Relaxed structures from a DFT study of Cu on Ge's site in GeSe2 (I-42d)

They can include metastable forms and reference structures, such as a clean host or a free molecule. Learned potentials proposed many of the starting structures, and made any amorphous part.

A periodic cell (CuGe15Se32, charge +1, net moment 2 μB), relaxed in HSE06:
48
Lattice="-11.5864 0 0 0 -11.5864 0 -5.7932 -5.7932 9.6418" pbc="T T T"
Ge -5.868 -11.573 0.003
Ge -11.553 -5.772 0.131
Ge -5.787 -5.798 0.162
Se -0.797 -0.748 1.026
Se -10.624 -10.737 1.069
Se -4.412 -10.139 1.179
Se -1.369 -7.347 1.225
Se -7.258 -1.424 1.25
Se -7.248 -7.262 1.314
Se -10.111 -4.266 1.265
Se -4.39 -4.302 1.345
Ge -11.629 -8.958 2.364
Ge -11.423 -2.621 2.357
Ge -5.802 -8.737 2.473
Ge -5.816 -2.805 2.501
Se -13.051 -4.002 3.348
Se -10.05 -7.57 3.43
Se -13.145 -10.235 3.642
Se -4.359 -7.259 3.625
Se -10.02 -12.865 3.682
Se -4.373 -12.909 3.668
Se -7.24 -4.233 3.729
Se -7.102 -10.247 3.758
Ge -2.892 -14.353 4.794
Ge -14.376 -8.587 4.772
Ge -8.748 -14.426 4.898
Ge -8.631 -8.841 4.855
Se -12.838 -7.071 5.692
Se -7.426 -7.056 5.936
Se -4.243 -4.358 5.918
Se -10.353 -4.262 5.868
Se -13.064 -12.964 6.086
Se -10.09 -10.14 6.166
Se -7.301 -13.124 6.253
Se -4.199 -9.866 6.254
Ge -14.363 -5.862 7.028
Ge -8.972 -5.671 7.134
Ge -8.687 -11.583 7.404
Ge -14.428 -11.527 7.37
Se -15.596 -7.543 8.168
Cu -6.165 -6.598 8.208
Se -7.299 -16.133 8.283
Se -10.229 -7.194 8.418
Se -13.194 -15.995 8.478
Se -15.924 -12.959 8.496
Se -12.947 -10.133 8.549
Se -10.1 -13.004 8.628
Se -7.218 -10.133 8.586

A periodic cell (CuGe15Se32, charge -1, net moment 2 μB), relaxed in HSE06:
48
Lattice="-11.5864 0 0 0 -11.5864 0 -5.7932 -5.7932 9.6418" pbc="T T T"
Ge -5.78 -11.58 0.031
Ge -5.795 -5.799 0.028
Ge -0.006 -5.799 0.007
Se -10.222 -10.273 1.146
Se -1.391 -1.328 1.103
Se -7.212 -7.258 1.23
Se -1.406 -7.27 1.207
Se -10.199 -4.328 1.205
Se -4.379 -4.35 1.238
Se -7.211 -1.447 1.23
Se -4.363 -10.146 1.266
Ge -11.543 -8.776 2.338
Ge -11.652 -2.803 2.314
Ge -5.788 -2.881 2.445
Ge -5.795 -8.701 2.458
Se -10.117 -13.038 3.529
Se -13.045 -10.132 3.578
Se -10.153 -7.302 3.579
Se -13.017 -4.278 3.581
Se -7.229 -4.309 3.644
Se -4.334 -13.06 3.658
Se -7.243 -10.117 3.672
Se -4.345 -7.272 3.651
Ge -14.421 -8.678 4.817
Ge -8.705 -8.671 4.836
Ge -14.471 -2.918 4.84
Ge -8.764 -2.909 4.789
Se -12.983 -7.188 5.937
Se -10.195 -4.401 5.912
Se -7.335 -13.071 6.029
Se -10.134 -10.129 6.039
Se -4.277 -10.113 6.035
Se -13.05 -13.048 6.053
Se -7.321 -7.214 6.063
Se -4.266 -4.37 6.078
Ge -14.479 -11.595 7.245
Ge -8.711 -11.581 7.238
Ge -8.724 -5.698 7.249
Ge -14.429 -5.856 7.272
Se -12.992 -15.957 8.443
Se -15.943 -13.018 8.432
Se -7.236 -10.169 8.426
Se -7.39 -15.883 8.504
Se -10.127 -13.009 8.473
Se -13.042 -10.174 8.469
Se -10.12 -7.189 8.461
Se -15.741 -7.244 8.56
Cu -5.8 -5.781 9.3

A periodic cell (CuGe15Se32, charge -1, net moment 2 μB), relaxed in DD-RSH-CAM with forces of up to 0.11 eV/Å left:
48
Lattice="-11.5864 0 0 0 -11.5864 0 -5.7932 -5.7932 9.6418" pbc="T T T"
Ge -5.779 -11.58 0.033
Ge -5.796 -5.796 0.033
Se -10.227 -10.293 1.225
Se -7.214 -7.257 1.232
Se -1.392 -7.265 1.214
Se -10.217 -4.324 1.206
Se -4.372 -4.349 1.236
Se -7.205 -1.45 1.234
Se -1.392 -1.303 1.177
Se -4.362 -10.146 1.266
Ge -11.668 -2.827 2.341
Ge -11.532 -8.75 2.366
Ge -5.789 -2.888 2.445
Ge -5.794 -8.701 2.453
Se -10.132 -13.05 3.53
Se -13.036 -10.112 3.583
Se -10.132 -7.283 3.592
Se -4.338 -7.281 3.645
Se -13.038 -4.297 3.595
Se -7.246 -4.304 3.639
Se -4.354 -13.065 3.672
Se -7.234 -10.109 3.682
Ge -14.43 -8.685 4.83
Ge -8.696 -8.667 4.847
Ge -14.483 -2.919 4.848
Ge -8.76 -2.899 4.797
Se -12.969 -7.198 5.916
Se -10.205 -4.392 5.898
Se -7.332 -13.029 5.997
Se -4.279 -10.152 6.015
Se -10.136 -10.114 6.046
Se -13.048 -13.062 6.054
Se -7.313 -7.202 6.066
Se -4.259 -4.385 6.087
Ge -14.472 -11.603 7.242
Ge -8.717 -11.576 7.233
Ge -8.73 -5.682 7.232
Ge -14.415 -5.881 7.258
Se -12.985 -15.971 8.426
Se -15.946 -13.02 8.428
Se -7.235 -10.167 8.418
Se -7.414 -15.84 8.45
Se -10.124 -13.003 8.481
Se -13.047 -10.177 8.472
Se -15.718 -7.298 8.499
Se -10.117 -7.175 8.455
Cu -5.792 -5.781 9.241
Ge -5.802 -11.593 9.639

A periodic cell (CuGe15Se32, net moment 1 μB), relaxed in r2SCAN+rVV10 with forces of up to 0.17 eV/Å left:
48
Lattice="-11.5864 0 0 0 -11.5864 0 -5.7932 -5.7932 9.6418" pbc="T T T"
Ge -5.788 -11.585 0.022
Ge -11.583 -5.778 0.073
Ge -5.793 -5.797 0.086
Se -10.705 -10.833 1.183
Se -4.362 -10.128 1.232
Se -1.435 -7.322 1.189
Se -10.15 -4.272 1.233
Se -7.23 -1.452 1.222
Se -0.953 -0.866 1.198
Se -7.239 -7.259 1.273
Se -4.355 -4.348 1.286
Ge -11.729 -8.923 2.384
Ge -11.481 -2.691 2.42
Ge -5.805 -8.726 2.477
Ge -5.78 -2.849 2.464
Se -10.117 -7.506 3.373
Se -13.061 -4.139 3.413
Se -4.328 -12.947 3.613
Se -7.232 -10.224 3.645
Se -10.009 -12.971 3.724
Se -13.185 -10.208 3.714
Se -4.399 -7.246 3.693
Se -7.169 -4.313 3.704
Ge -14.462 -14.391 4.801
Ge -8.706 -8.785 4.809
Ge -8.689 -14.524 4.893
Ge -14.483 -8.632 4.896
Se -12.887 -7.15 5.811
Se -10.263 -4.421 5.83
Se -7.369 -7.22 5.976
Se -4.211 -4.35 5.998
Se -13.01 -13.018 6.078
Se -7.28 -13.04 6.113
Se -10.165 -10.138 6.096
Se -4.317 -10.095 6.146
Ge -14.316 -5.82 7.153
Ge -8.826 -5.754 7.18
Ge -14.464 -11.593 7.302
Ge -8.707 -11.567 7.308
Se -7.456 -15.842 8.28
Se -15.713 -7.292 8.266
Se -13.027 -15.922 8.484
Se -15.933 -13.021 8.51
Se -10.126 -13.017 8.521
Se -13.02 -10.157 8.505
Se -7.227 -10.123 8.501
Se -10.129 -7.246 8.495
Cu -5.748 -5.729 8.609
